Computed values

A sheet of Pd3NiSe8 in C2/m (1 layer) was studied in HSE06+D3(BJ) (remark: doubtful: it includes the strain energy of another functional's geometry), where its formation energy from the elements equals -0.11 eV per atom. Pd3In in P63/mmc was studied in r2SCAN, where its formation energy from the elements equals -0.48 eV per atom. In experiments on Pd3In (I4/mmm), the formation enthalpy is -212.6 kJ/mol (powder, 320 K, liquid-tin solution calorimetry). Within PET-OMAD-S (machine-learned potential), GaAl₅ intermetallic in P-6m2, hexagonal is found to have a formation energy from the elements of 0.03 eV per atom. Within PBEsol, alpha′-Ag₃In in Pm-3m, cubic is found to have a formation energy from the elements of -0.06 eV per atom. nickel germanide (Ni₃Ge₂) in R-3m, rhombohedral was studied in PBEsol, where its formation energy from the elements equals -0.36 eV per atom. Within rVV10, a nanosheet of calcium tin bromide (CaSn₂Br₆) in C2/m, monoclinic (number of layers: 1) is found to have a formation energy from the elements of -1.41 eV per atom. strontium lead sulfide (Sr₄PbS₅) in I4/mmm, tetragonal was studied in PBEsol, where its formation energy from the elements equals -1.89 eV per atom. tin vanadium platinum sulfide (SnVPtS₆) in Cm, monoclinic was studied in rev-vdW-DF2, where its formation energy from the elements equals -0.60 eV per atom. CaCu₂GeSe₄ in I-42m, tetragonal was studied in r2SCAN+rVV10+SOC (remark: doubtful: it includes the strain energy of another functional's geometry), where its formation energy from the elements equals -0.70 eV per atom. Within PET-OMAD-S (machine-learned potential), calcium rhodium boride (Ca₂Rh₆B) in Fm-3m, cubic is found to have a formation energy from the elements of -0.31 eV per atom. A nanosheet of lead manganese iodide (PbMn₂I₆) in C2/m, monoclinic (number of layers: 1) was studied in MS0 (remark: doubtful: it includes the strain energy of another functional's geometry), where its formation energy from the elements equals -0.75 eV per atom. ordered Mg₀.₄Zn₀.₆S in I-4m2, tetragonal was studied in r2SCAN+D3(BJ), where its formation energy from the elements equals -1.29 eV per atom. hafnium chromium phosphide (HfCrP) in P-62m, hexagonal was studied in r2SCAN, where its formation energy from the elements equals -0.89 eV per atom. Within PBEsol, Ir₂Cu₃ intermetallic in R-3m, rhombohedral is found to have a formation energy from the elements of 0.07 eV per atom. Within rev-vdW-DF2, ordered Hf₀.₅Ti₀.₅Te in P-62m, hexagonal (remark: doubtful: it includes the strain energy of another functional's geometry) is found to have a formation energy from the elements of -0.61 eV per atom. VMoPt₁₂Pd₂ intermetallic in I4/mmm, tetragonal was studied in PBEsol, where its formation energy from the elements equals -0.25 eV per atom. Within HSE06, FeIr₂ intermetallic in C2/m, monoclinic (remark: not the ground state; doubtful: it includes the strain energy of another functional's geometry) is found to have a formation energy from the elements of -0.07 eV per atom. CaAg₂TeSe₄ in Imma, orthorhombic was studied in HSE06 (remark: doubtful: it includes the strain energy of another functional's geometry), where its formation energy from the elements equals -0.52 eV per atom. Within r2SCAN, ordered InAs₀.₁₂₅P₀.₂₅Sb₀.₆₂₅ in Cm, monoclinic is found to have a formation energy from the elements of -0.26 eV per atom. IrCo₃Ni intermetallic in R3m, rhombohedral was studied in r2SCAN, where its formation energy from the elements equals 0.05 eV per atom. Within r2SCAN, Ca₂La₂InSnGe₄ in P2/m, monoclinic is found to have a formation energy from the elements of -0.77 eV per atom. Within PBEsol, ScIrCoGa intermetallic in F-43m, cubic is found to have a formation energy from the elements of -0.63 eV per atom. Within r2SCAN, PtAuCuIn in I-4m2 is found to have a formation energy from the elements of -0.26 eV per atom. Within PBEsol, Pb₄SnSSe₄ in I4/m, tetragonal is found to have a formation energy from the elements of -0.51 eV per atom.